Simulation summary

PBE gives RuCoNiSi6 (Imm2) a lattice parameter a of 3.812 angstrom, a cell length b of 5.595 angstrom, a length of lattice vector c of 11.58 angstrom, a ρ_calc of 5.205 g/cm^3, a mean nearest-neighbor separation of 2.339 angstrom and a distance from silicon to the closest atom in its first coordination shell of 2.320 angstrom. WC gives monoclinic Li₄SiCO₆ (C2, #5) (remark: doubtful: it relaxed to a cell whose proportions differ from the given one's by over 8%) a formation energy of -2.06 eV/atom. PBE predicts that orthorhombic tin tungsten oxide (SnWO₅) (Pmn2₁, #31) has a volume per atom of 14.6 Å3/atom. PBE predicts that rhombohedral Ba₃Mg₂HgB₃O₉F₃ (R3, #146) has an effective mass of electrons of 0.79 mₑ. HSE06 gives orthorhombic strontium lead titanium oxide (SrPbTi₂O₆) (Pmm2, #25) a calculated lowest direct bandgap of 3.462 eV. SCAN gives monoclinic iridium platinum nickel silicide (Ir₂PtNiSi₄) (Pm, #6) (remark: doubtful: it includes the strain energy of another functional's geometry) a formation energy of -0.75 eV/atom. LDA predicts that antifluorite Rb₂Se (under 1 GPa pressure) has a calculated band-gap energy of 1.79 eV. LDA predicts that rhombohedral hafnium vanadium nitride (Hf₃V₂N₅) (R-3m, #166) (biaxially strained by +2% in the (0001) plane) has a D(E) averaged from about 0.2 eV below to about 0.2 eV above EF of 0.525 states/eV per atom. PET-OMAD-S (machine-learned potential) predicts that orthorhombic tantalum tungsten oxide (TaW₃O₈) (Pmmm, #47) (biaxially strained by -2.25% in the (100) plane) has a volume per atom of 10.9 Å3/atom. PET-OMat-S (machine-learned potential) gives PdRuSi (P-62m) a volume per atom of 14.2 Å3/atom. r2SCAN gives tetragonal Ru-Pt-Ni-Al compound Ru₄Pt₂NiAl₇ (P4mm, #99) (under 4 GPa pressure) a lattice parameter a of 3.001 angstrom, a length of lattice vector c of 20.34 angstrom, a ρ_calc of 9.444 g/cm^3, a mean nearest-neighbor separation of 2.538 angstrom, a distance from ruthenium to the closest atom in its first coordination shell of 2.510 angstrom and a distance from Ru to its farthest first-shell neighbor of 3.001 angstrom. PBE predicts that a 2D form of tungsten molybdenum telluride (WMoTe₄) has an IP of 4.80 eV. optB88-vdW gives graphite (C) (P63/mmc) (-1% biaxial strain in the (0001) plane) a minimum optical phonon frequency ω_min at the Γ point (imaginary modes negative) of 46.12 cm^-1. MACE-MPA-0 (machine-learned potential) gives tetragonal calcium zirconium titanium oxide (Ca₂ZrTiO₆) (I4/m, #87) a volume per atom of 12.6 Å3/atom. HSE06@PBE gives trigonal gallium aluminum nitride (Ga₂AlN₃) (P3m1, #156) (uniaxial strain ∥ [11-20]: -2%) a calculated lowest direct bandgap of 3.633 eV. Measurements on Ga2AlN3 (alloy, P63mc) find a band gap of 4.09 eV (film, photoluminescence peak). PBE gives TaNbRu2 (P4/mmm) a D(E) averaged from about 0.2 eV below to about 0.2 eV above EF of 0.881 states/eV per atom, a ⟨vF⟩ of 3.970 10⁵ m/s, a VRH shear modulus G of 83.66 GPa, a modulus of elasticity (Hill average) of 224.4 GPa, an elastic constant C11 of 395.9 GPa and an elastic constant C12 of 141.7 GPa. PET-OMat-S (machine-learned potential) predicts that hexagonal Mg-Cd compound MgCd₃ (P-6m2, #187) has a volume per atom of 22.3 Å3/atom. In experiments on MgCd3 (P63/mmc), the volume is 21.22 Å³/atom (diffraction). PBE gives orthorhombic zirconium vanadium hydride (ZrVH₃) (Cmcm, #63) a volume per atom of 8.8 Å3/atom. PBEsol predicts that monoclinic hafnium ruthenium titanium oxide (HfRuTi₂O₈) (C2/m, #12) (in the unit cell of HfZrTi₂O₈) has a net spin moment of 0.17 μ_B/atom. r2SCAN predicts that a sheet of H2ZnO2 has a minimum optical phonon frequency ω_min at the Γ point (imaginary modes negative) of 229.0 cm^-1. WC gives hexagonal Cd₂SbI (P-6m2, #187) (under 0.5 GPa pressure) a Fermi-level density of states of 0.375 states/eV per atom and a ⟨vF⟩ of 6.242 10⁵ m/s. LDA predicts that orthorhombic Pt-Ni compound PtNi₃ (Pmmm, #47) (uniaxial strain ∥ [010]: +2.4%) has a calculated band-gap energy of 0.00 eV. PBEsol predicts that TiNbRu2 (P4/mmm) has a formation energy of -0.48 eV/atom. r2SCAN predicts that trigonal strontium gallium tin hydride (SrGaSnH) (P3m1, #156) (remark: without LO-TO splitting) has a highest phonon wavenumber at q = 0 (without LO–TO splitting) of 1246 cm^-1. SevenNet-l3i5 (machine-learned potential) predicts that layered perovskite K₂NiF₄ has a volume per atom of 15.7 Å3/atom. In the lab, K2NiF4 (I4/mmm) shows a volume of 14.99 Å³/atom (diffraction). MACE-MPA-0 (machine-learned potential) predicts that orthorhombic Cd₃CS (Pmmm, #47) (remark: doubtful: it relaxed to a cell whose proportions differ from the given one's by over 8%) has a volume per atom of 20.7 Å3/atom. PBEsol predicts that trigonal InBSb₂ (P3m1, #156) (biaxially strained by -1.6% in the (11-20) plane) has a strain perpendicular to the (11-20) plane of 2.047 %. GFN1-xTB (tight binding) gives a 2D form of W₃S₄Se₂ (biaxially strained in plane by +1.2%) a strain energy of 3.534 meV per atom and an average in-plane stress σ2D (+ tensile, − compressive) of 1.527 N/m. PET-OMat-S+D3(BJ) (machine-learned potential) gives rhombohedral magnesium lead nitride (MgPbN₂) (R-3m, #166) an elastic constant C44 of 80.47 GPa, a VRH Poisson's ratio of 0.229, a speed of sound (longitudinal, polycrystalline) of 5.490 km s⁻¹, an aggregate shear-wave velocity VS of 3.256 km s⁻¹ and an elastic Debye temperature θD of 463.8 K. rev-vdW-DF2 predicts that hexagonal Ge₂Sb₂Te₅ (P-3m1, #164) (biaxially strained by -1% in the (0001) plane) has a strain energy of 1.795 meV per atom and a ⟨σ∥⟩ (tension positive) of -0.810 GPa. PBEsol gives tetragonal barium titanium molybdenum oxide (Ba₂TiMoO₆) (P4/mmm, #123) (uniaxial strain ∥ [110]: -1.2%) a volume per atom of 12.7 Å3/atom. PET-OMat-S (machine-learned potential) predicts that rhombohedral Al₂B₃N₅ (R3m, #160) has a volume per atom of 7.8 Å3/atom.